Computed values

We ran DFT (r2SCAN) on Al₃GaP₃Sb (R3m, rhombohedral) and found that its volume is 22.5 Å3/atom.
We ran PET-MAD-S 1.6 (machine-learned potential) on Ni₃Mn₃Fe (R3m, rhombohedral) (-0.8% uniaxial strain parallel to [0001]) and found that its volume is 10.3 Å3/atom.
When InPd₇ (I4/mmm, tetragonal) is calculated with DFT (r2SCAN), the volume is 15.5 Å3/atom.
When Ge₃In₂Te₆ (R3̄m, rhombohedral) is calculated with r2SCAN+rVV10, the volume is 28.7 Å3/atom.
In the lab, AuGa2 (Fm-3m) shows a volume of 18.57 Å³/atom (diffraction). When AuGa2 (Fm-3m) is calculated with DFT (PBEsol), the volume is 18.8 Å3/atom.
When Pt₄ErSr₂Si₃ (P4̄m2, tetragonal) is calculated with DFT (PBEsol), the volume is 19.5 Å3/atom.
We ran PET-OMat-S+D3(BJ) (machine-learned potential) on Cu₂SiSe₃ (Cc, monoclinic) and found that its volume is 20.4 Å3/atom.
We ran DFT (r2SCAN) on ZnPb₂S₂Se (Cmc2₁, orthorhombic) (under biaxial strain of -1% in the (001) plane) and found that its volume is 28.6 Å3/atom.
When CuNi₂Sc₃ (P3̄m1, trigonal) (under biaxial strain of -2.4% in the (0001) plane) is calculated with DFT (PBEsol), the volume is 15.2 Å3/atom.
We ran MACE-MPA-0 (machine-learned potential) on Al₃AgNiPtZr₃ (P6̄2c, hexagonal) and found that its volume is 17.6 Å3/atom.
We ran DFT (PBEsol) on HgLiRbKF₆ (P4₂/mmc, tetragonal) and found that its volume is 14.8 Å3/atom.
When Ga₄Al₃N₄P₃ (Imm2, orthorhombic) (+1.5% uniaxial strain parallel to [010]) is calculated with r2SCAN+rVV10, the volume is 14.6 Å3/atom.
When Co₄WTa₅ (P4/mmm, tetragonal) is calculated with HISS (remark: doubtful: a missing or small moment may come from starting with too little spin, or none), the volume is 14.6 Å3/atom.
When AlTi₃N (Pm3̄m, cubic) (under biaxial strain of -1.5% in the (111) plane) is calculated with DFT (PBEsol), the volume is 13.5 Å3/atom.
We ran rigid-ion Morse (force field) on SnCaSrO₄ (Cmcm, orthorhombic) and found that its volume is 14.4 Å3/atom.
In experiments on HgO (Imm2), the volume is 16.13 Å³/atom (diffraction). When rock-salt HgO (Fm-3m) is calculated with rev-vdW-DF2, the volume is 14.6 Å3/atom.